First-principles data

Task: estimate the hybrid DFT (HSE06) result for Cu₂O₅S₂Sc₂Sr₃ in #139.
Answer: theoretical direct band gap 3.19 eV
When it is measured, the band gap is 3.3 eV (polycrystal, 295 K, diffuse reflectance).

Task: estimate the G0W0 from r2SCAN, before the exciton result for Ca₂Ge₂O₁₀SnTi in #2.
Answer: theoretical E_g (G0W0, no excitonic correction) 5.67 eV

Q: What does PBEsol+DMFT at 600 K with a fixed double counting give for Fe13Ge3 in Pm-3m?
A: The magnetic-ion contribution to the states at the poorer edge of the DMFT gap (0 if there is no gap or a wide band sets it) is 0.00 % and the DMFT lasting moment m averaged over the Fe sites is 1.61 Bohr magnetons.

Task: estimate the DFT (r2SCAN) result for Ga₈Ni₃Y₃ in #71.
Answer: net spin moment 0.0 μB per atom

Q: What does DFT (r2SCAN) give for PdSe in #194?
A: The E_form is -0.3 eV/atom.

Q: What does AFQMC on cohesion (against r2SCAN) give for BeMoO₄ in #82?
A: The cohesive energy correction ΔE_coh from AFQMC is -0.09 eV/atom.

Task: estimate the DFT (r2SCAN) result for Ag₃Sb₂Sr in #12.
Answer: net spin moment 0.0 μB per atom

Q: What does DFT (r2SCAN) give for AgF₆Sn in #2?
A: The net spin moment is 0.0 μB per atom.

Task: estimate the DFT (r2SCAN) result for Co₃CuDy₃ in #63 (remark: 4f moments left out).
Answer: net spin moment 0.0 μB per atom

Q: What does PBEsol+DMFT at 600 K give for N₅Sc₄Ti in #12?
A: The magnetic-ion contribution to the states at the poorer edge of the DMFT gap (0 if there is no gap or a wide band sets it) is 0.00 %.

Q: What does DFT (r2SCAN) give for As₃W₂ in #12?
A: The crystallographic density D_x is 11.26 g/cm3, the energy relative to competing phases is -40 meV/atom, the cohesive energy of the solid is 5.01 eV/atom and the density of states at the Fermi level is 0.33 per eV per atom.

Q: What does DFT (r2SCAN) give for CrN₂ in #194?
A: The V/N is 8 Å³ per atom.